Computed values

With PBEsol, we obtain for palladium(II) sulfide (P4_2/mmc) a mean atomic volume of 18.5 Å³/atom. In experiments on PdS (P42/m), the volume is 17.07 Å³/atom (diffraction).
Calculations on TiNb2CN2 (I4/mmm) with PBEsol yield a mean density of states in a window of roughly ±0.2 eV centred on E_F of 0.379 states/eV per atom, a shear modulus (VRH average) of 165.6 GPa, a Young's modulus (Voigt–Reuss–Hill average) of 418.5 GPa, a c11 of 541.2 GPa, a c12 of 292.8 GPa and a c13 of 124.5 GPa.
Calculations on rock-salt SrS (Fm-3m) (+1.5% shear strain between [001] and [110]) with PBE+SOC yield an orientationally averaged effective hole mass (harmonic average) of 0.540 m₀.
With PBE+D3, we obtain for MgHg2Te3 (I-4m2) an E_f of -0.33 eV/atom.
With r2SCAN, we obtain for gallium (Cmce) (uniaxially strained by -0.5% along [100]) a theoretical VBM–CBM gap of 0.00 eV. Experiment gives unstrained Ga (Cmce) a band gap of 0 eV (a metal, no gap).
Calculations on WCu2Pt (P4/mmm) (with the lattice vectors of WMo2Pt) with r2SCAN yield a mean density of states in a window of roughly ±0.2 eV centred on E_F of 1.271 states/eV per atom, a mean Fermi velocity ⟨v_F⟩ of 2.674 10⁵ m/s, a polarization-averaged intraband plasma energy of 4.997 eV, a ħω_p,ab of 5.617 eV, a c-axis Drude plasma frequency of 3.436 eV and a bulk resistivity × MFP, directional mean of 7.410 10⁻¹⁶ Ω m².
With PBEsol, we obtain for B1 calcium selenide (+2% (001) biaxial strain) a crystallographic density D_x of 3.786 g/cm3, a mean nearest-neighbour (NN) spacing of 2.915 Å, a d_min(Ca–first shell) of 2.915 Å, a maximum first-shell Ca–neighbour separation r_max of 2.992 Å and a strain perpendicular to the (001) plane of -0.625 %. In experiments on unstrained CaSe (cubic, Fm-3m), the density is 3.8 g/cm³ (298 K).
Calculations on δ-AuSn (at a pressure of 4 GPa) with PBE+D3(BJ) yield a mean atomic volume of 22.2 Å³/atom. When AuSn (P63/mmc) at ambient pressure is measured, the volume is 22.35 Å³/atom (diffraction).